DFT results

* Sb4Se3Te3 (Immm): r²SCAN formation energy 0.02 eV per atom
* BiBrCa4Te2 (I4/mmm): GGA-PBEsol formation energy -1.52 eV per atom
* S4Te2W3 (Cm), 2D sheet, 1 layer: r²SCAN+D3(BJ) formation energy -0.56 eV per atom
* Ti2Pd3Au4 (C2/m): HSE formation energy -0.51 eV per atom
* AgBaCuSb2 (P4/nmm): r²SCAN+D3(BJ) formation energy -0.58 eV per atom
* Ca2FP (Pmmn): HSE (remark: doubtful: it includes the strain energy of another functional's geometry) formation energy -2.28 eV per atom
* AlCu12Ti3 (Fmm2): r²SCAN formation energy -0.11 eV per atom
* CsKNa2Te2 (P21/m): HSE formation energy -1.12 eV per atom
* Au2Pd5Sb (I4/mmm): r²SCAN formation energy -0.28 eV per atom
* O4RhSb (P21/c): GGA-PBEsol formation energy -1.16 eV per atom
* Cu2PSe4 (I-42m): r²SCAN formation energy -0.18 eV per atom
* Ru4Co7Ni (P3m1): r²SCAN (remark: doubtful: it includes the strain energy of another functional's geometry) formation energy 0.16 eV per atom
* CsLuTe2 (R-3m): HSE formation energy -1.54 eV per atom
* BaF8Mo2 (Immm): WC (remark: not the ground state; doubtful: it includes the strain energy of another functional's geometry) formation energy -2.69 eV per atom
* fluorite-type PtAl2 (Fm-3m): BEEF-vdW (remark: doubtful: it includes the strain energy of another functional's geometry) formation energy -0.82 eV per atom [experiment: formation enthalpy -252 kJ/mol (quoted from the de Boer and Pretorius compilations)]
* Mg2Rh2Zn (P4/mbm): PET-OMat-S (machine-learned potential) formation energy -0.42 eV per atom
* In3Mg12Rh (P4/mmm): PET-OMAD-S (machine-learned potential) formation energy -0.13 eV per atom
* C4NbSiTa2 (P3m1): GGA-PBEsol formation energy 0.06 eV per atom
* Al9Ti2W (Fmmm): DFT-LDA formation energy -0.36 eV per atom
* Al5BaSc4 (P4/mmm): BEEF-vdW (remark: doubtful: it includes the strain energy of another functional's geometry) formation energy -0.34 eV per atom
* BiSF (P3m1), sheet, 1 layer: mBEEF (remark: doubtful: it includes the strain energy of another functional's geometry) formation energy -1.22 eV per atom
* Mo2Ti2V (R-3m): HSE (remark: doubtful: it includes the strain energy of another functional's geometry) formation energy -0.04 eV per atom
* PSeTi (Immm): PET-OMAD-S (machine-learned potential) formation energy -1.01 eV per atom
* MnFe2PtNi2 (Pm): optB88-vdW (remark: doubtful: it includes the strain energy of another functional's geometry) formation energy -0.07 eV per atom